First-principles data

r2SCAN+D3(BJ) predicts that orthorhombic sodium zinc chloride (Na₂ZnCl₄) in Cmmm, orthorhombic has an ε(0) of 6.7.
DFT-HSE06 gives trigonal Al₆PAs₂Sb₃ in P3m1, trigonal ((0001) in-plane biaxial strain of +0.75%) a computed Eg^dir of 0.941 eV.
AM05 gives SrRuO4F in C2/m a magnetization M of 0.15 μ_B/atom.
r2SCAN+rVV10 predicts that rhombohedral strontium lanthanum tin oxide (SrLa₂SnO₆) in R-3, rhombohedral has a ΔHf of -3.08 eV/atom.
DFT-r2SCAN gives monoclinic ordered BaSe₀.₅S₂.₅ in C2, monoclinic a mean nearest-neighbor distance dNN(S) of 2.137 Å and a mean nearest-neighbor distance dNN(Se) of 2.224 Å.
DFT-r2SCAN gives akimotoite (MgSiO₃) in R-3, rhombohedral (uniaxial strain ∥ [0001]: +4.5%) an E_strain of 18.22 meV atom⁻¹ and a σ_uniaxial (tensile > 0) of 14.90 GPa.
DFT (LDA) gives CaZn2Al2 in I4/mmm (remark: doubtful: it includes the strain energy of another functional's geometry) a ΔHf of -0.32 eV/atom.
DFT-HSE06 predicts that Sn2GeSi5 in Pmm2 has a V/N of 23.7 Å³/atom.
HSE06+D3(BJ) predicts that monoclinic hafnium selenide (HfSe₃) in P2₁/m, monoclinic (-1.5% biaxial strain in (001), no Poisson relaxation) (remark: doubtful: the result may have an error that comes from the set-up or the analysis) has a computed VBM–CBM gap of 0.17 eV. Experimentally, unstrained HfSe3 (ZrSe3 type, P21/m) has an optical gap of 1.02 eV (diffuse reflectance spectroscopy).
DFT-r2SCAN predicts that cubic spinel Ge₂SiN₄ ((111) in-plane biaxial strain of +3%) has a frequency of the lowest Γ-point optical mode (negative values denote imaginary frequencies) of 135.3 cm-1, a direction-averaged lattice contribution to the thermal conductivity at 300 K of 26.78 W/mK, a phonon thermal conductivity perpendicular to the c-axis at 300 K of 25.05 W/mK, a κL,c(300 K) of 30.23 W/mK and an orientation-averaged phonon thermal conductivity at 300 K for isotopically pure material of 27.99 W/mK.
DFT-PBEsol gives NbCoGa2 in P4/mmm a longitudinal wave speed cL in a polycrystal of 5.625 km s⁻¹, a transverse wave speed cT in a polycrystalline solid of 2.944 km s⁻¹ and a Debye temperature ΘD from the average sound velocity of 409.9 K.
DFT-r2SCAN predicts that tetragonal lanthanum niobium oxide (LaNbO₄) in I4₁/a, tetragonal (uniaxial strain ∥ [001]: +3%) has a computed VBM–CBM gap of 4.68 eV. Experiment gives LaNbO4 (C2/c) an optical gap of 4.35 eV (from a fit that allows for excitons, at an unstated temperature, by diffuse reflectance, on a powder).
DFT-PBEsol predicts that cubic Ca-Y-Cd-Ag compound CaYCdAg in F-43m, cubic has a room-temperature resistivity of 21.3 μΩ-cm.
HSE06+D3(BJ) gives trigonal HfZr₄S₃Se₇ in P3m1, trigonal a computed Eg^dir of 1.669 eV.
SCAN+rVV10 predicts that monoclinic zirconium selenide (ZrSe₃) in P2₁/m, monoclinic ((001) in-plane biaxial strain of +3%) has a computed VBM–CBM gap of 0.83 eV. Experimentally, unstrained ZrSe3 (P21/m) has a band gap of 1.1 eV (single crystal, 295 K, optical absorption).
DFT-PBEsol predicts that Cd3Al3Sb3SO2 in Cm has a density of electronic states g(E) within roughly 0.4 eV on either side of the Fermi level of 0.144 states/eV per atom, a maximum zone-centre vibrational frequency of the computational cell of 664.8 cm-1 and a mixing energy relative to CdAlSbS and CdAlSbO in the R3m structure of 8.802 meV atom⁻¹.
DFT-HSE06 gives layered LiCoO2 in R-3m (+2.4% uniaxial strain along [1-100]) a computed Eg^dir of 4.275 eV.
MACE-MPA-0 (machine-learned potential) gives orthorhombic silver titanium selenide (Ag₂TiSe₃) in Imm2, orthorhombic a frequency of the lowest Γ-point optical mode (negative values denote imaginary frequencies) of 37.67 cm-1.
r2SCAN+rVV10 gives 2H-NbSe₂ (+4.5% biaxial strain in (0001), no Poisson relaxation) a density of electronic states g(E) within roughly 0.2 eV on either side of the Fermi level of 1.089 states/eV per atom, an E_strain of 52.17 meV atom⁻¹ and a mean in-plane normal stress in the tension-positive convention of 7.439 GPa.
MACE-MPA-0 (machine-learned potential) predicts that tetragonal magnesium actinium oxide (MgAc₂O₄) in I4/mmm, tetragonal has a C44 of 69.32 GPa, a Poisson's ratio from the Hill-averaged bulk and shear moduli of 0.254, a longitudinal wave speed cL in a polycrystal of 5.058 km s⁻¹, a transverse wave speed cT in a polycrystalline solid of 2.903 km s⁻¹ and a Debye temperature ΘD from the average sound velocity of 390.2 K.
DFT-r2SCAN gives orthorhombic LaGeN₂F in Cmcm, orthorhombic (uniaxial strain ∥ [100]: -1.6%) a frequency of the lowest Γ-point optical mode (negative values denote imaginary frequencies) of 57.96 cm-1.
DFT-PBEsol predicts that tetragonal Hf-Ni compound Hf₄Ni in I4/m, tetragonal (under 6 GPa) has a density of electronic states g(E) within roughly 0.2 eV on either side of the Fermi level of 1.135 states/eV per atom.
DFT-PBEsol predicts that rhombohedral Cs-K-Au-Bi compound CsK₂Au₃Bi₂ in R-3m, rhombohedral has an incompressibility of 21 GPa.
DFT-PBEsol gives B1 SrO ((001) in-plane biaxial strain of -0.8%) an ε(0) of 18.7. As measured, unstrained SrO (rocksalt, Fm-3m) has a static permittivity of 13.1.